DFT results

Q: What does r²SCAN give for Ag4YCa in Cmmm, no. 65?
A: The Vzz(Ca) is 0.57 ×10²¹ V/m², the EFG asymmetry (Ca) is 0.25, the magnitude of the Ca quadrupole coupling constant is 0.560 MHz, the highest-frequency Ca NQR line is 0.119 MHz, the Vzz(Y) is 0.31 ×10²¹ V/m² and the EFG asymmetry (Y) is 0.77.

Q: What does r²SCAN give for SnRhNiLaAs in P4/nmm, no. 129?
A: The 5d-projected electron count per La site in the occupied bands is 2.2, the occupied La 5d band center relative to the Fermi level is -2.81 eV, the 4f-projected electron count per La site in the occupied bands is 0.2, the occupied La 4f band center relative to the Fermi level is -1.89 eV, the 3d-projected electron count per Ni site in the occupied bands is 8.8 and the occupied Ni 3d band center relative to the Fermi level is -2.11 eV.

Q: What does r2SCAN shifted to the HSE06 gap give for KAgSeO4 in P31c?
A: The optical absorption edge at 1 μm⁻¹ (direct transitions only) is 4.23 eV, the computed absorption edge offset above Eg is 0.49 eV, the optical absorption edge at 10 μm⁻¹ (direct transitions only) is 5.82 eV, the direct contribution to the absorption coefficient at 589 nm is 0.00 per μm and the limiting efficiency of a 0.5-micrometre-thick solar cell based on the direct absorption spectrum is 0.0 %.

Task: estimate the r²SCAN result for 21R-carborundum.
Answer: rate of change of the band gap with pressure -0.6 meV/GPa, computed V(dE_g/dV) 0.14 eV, computed derivative of the smallest direct gap with respect to ln V -0.23 eV and B 228 GPa
Measurements on SiC (3C, F-43m) find a pressure slope of the gap of -4 meV/GPa (indirect gap, initial slope at zero pressure, corrected for TO(X) phonon shift, optical absorption). Measurements on SiC (zinc blende (3C, beta), F-43m) find a bulk modulus of 225 GPa (quoted earlier experiment).

Task: estimate the r²SCAN result for Al2ZnPt9 in P4/mmm, no. 123.
Answer: first-neighbor distance r(Pt–Al) 2.71 angstrom, distance between nearest platinum atoms 2.74 angstrom and first-neighbor distance r(Pt–Zn) 2.75 angstrom

Q: What does r2SCAN+rVV10 give for BiAl2P in I-42d, no. 122?
A: The 3p-projected electron count per Al site in the occupied bands is 1.8, the 6s-projected electron count per Bi site in the occupied bands is 1.5, the Bi 6s-band center vs. VBM (occupied states) is -10.70 eV, the 6p-projected electron count per Bi site in the occupied bands is 3.6, the Bi 6p-band center vs. VBM (occupied states) is -2.13 eV and the 3p-projected electron count per P site in the occupied bands is 3.9.

Q: What does r²SCAN give for Mo2WNb in P4/mmm, no. 123?
A: The average Bader charge of Nb is 0.64 e, the average Bader charge of W is -0.12 e and the average Bader charge of Mo is -0.26 e.

Task: estimate the r²SCAN result for NiHoP in P6_3/mmc, no. 194.
Answer: volume-specific absorption cross-section σ_abs/V of a small sphere in H₂O (400–700 nm) 21 μm²/μm³ and volume-specific absorption cross-section σ_abs/V of a small sphere in H₂O (700–1350 nm) 7.3 μm²/μm³

Task: estimate the r²SCAN result for Mg2SrBa8 in C2/m, no. 12.
Answer: Ba 5d projected DOS at the Fermi level (states/eV per Ba atom) 1.04 and Sr 4d projected DOS at the Fermi level (states/eV per Sr atom) 0.58

Task: estimate the r²SCAN result for MgCuGa2 in Cmcm.
Answer: resistivity–mean free path product along the worst axis 17.7 ×10⁻¹⁶ Ω m²

Q: What does r2SCAN+U give for UPbK2Br8 in P2/m, no. 10?
A: The U-projected spin moment magnitude from a calculation with spin-orbit coupling is 1.82 μ_B and the net spin moment with SOC is 1.89 μB per formula unit.

Q: What does r²SCAN give for Pt2NiCr in P4/mmm, no. 123?
A: The avg. Bader vol. (Cr) is 9.4 Å^3, the avg. Bader vol. (Ni) is 10.6 Å^3 and the avg. Bader vol. (Pt) is 17.3 Å^3.

Q: What does r²SCAN give for Sc5As2P2 in Cmce, no. 64?
A: The elastic tensor component C44 is 50.1 GPa, the elastic tensor component C55 is 60.2 GPa and the elastic tensor component C66 is 30.0 GPa.

Task: estimate the r²SCAN result for Zr2MoIr in Fm-3m.
Answer: reflectance dip wavelength 540 nm and reflectance R(λ_dip) 50 %

Task: estimate the r²SCAN result for RuSr3O6 in R-3, no. 148.
Answer: elastic tensor component C15 8.1 GPa

Q: What does r²SCAN give for Co2Y3Ge4 in C2/m, no. 12?
A: The intraband plasma frequency is 2.18 eV, the rms Fermi velocity ⟨v_F²⟩^(1/2) is 3.26 ×10⁵ m/s, the ρλ is 37.4 ×10⁻¹⁶ Ω m², the ωp,min is 0.74 eV, the ωp,max is 3.13 eV and the ρλ product along the best axis is 18.2 ×10⁻¹⁶ Ω m².

Task: estimate the r²SCAN result for Ni3Co in I4/mmm, no. 139.
Answer: real part of the dielectric constant at a wavelength of 633 nm -12 and imaginary part of the relative permittivity at 633 nm 26

Q: What does r2SCAN+rVV10 give for NaCl-type yttrium monobismuthide?
A: The DOS at the Fermi level is 0.11 per eV per atom.

Q: What does r²SCAN give for Ga6Ni6Mg in Immm, no. 71?
A: The resistivity–mean free path product along the worst axis is 23.7 ×10⁻¹⁶ Ω m² and the current spin polarisation P is -1 %.

Task: estimate the r2SCAN+rVV10 result for La4SiAs2 in I-42d.
Answer: first-neighbor distance r(La–As) 3.03 angstrom and first-neighbor distance r(La–Si) 3.03 angstrom

Task: estimate the r2SCAN+rVV10 result for copper indium phosphorus selenide in P-31c, no. 163.
Answer: elastic tensor component C11 83.8 GPa, elastic tensor component C12 46.3 GPa, elastic tensor component C13 9.4 GPa, elastic tensor component C33 32.0 GPa, elastic tensor component C44 7.6 GPa and elastic tensor component C15 -1.2 GPa

Task: estimate the r2SCAN+rVV10 result for La4NTeSe2 in Cmcm.
Answer: intraband plasma frequency 2.14 eV, rms Fermi velocity ⟨v_F²⟩^(1/2) 2.65 ×10⁵ m/s, ρλ 30.6 ×10⁻¹⁶ Ω m², ωp,min 1.63 eV, ωp,max 2.49 eV and ρλ product along the best axis 22.9 ×10⁻¹⁶ Ω m²

Task: estimate the r²SCAN result for PdLa4Ge2 in I-42d, no. 122.
Answer: volume 29.0 Å^3/atom

Q: What does r2SCAN+rVV10 give for PuTlH2Cl8 in P-1, no. 2?
A: The NV (300 K) is 6.6e+19 cm⁻³, the ΔE to next VB (same spin) is 0.26 eV and the energy separation between the spin-up and spin-down valence-band maxima is 0.29 eV.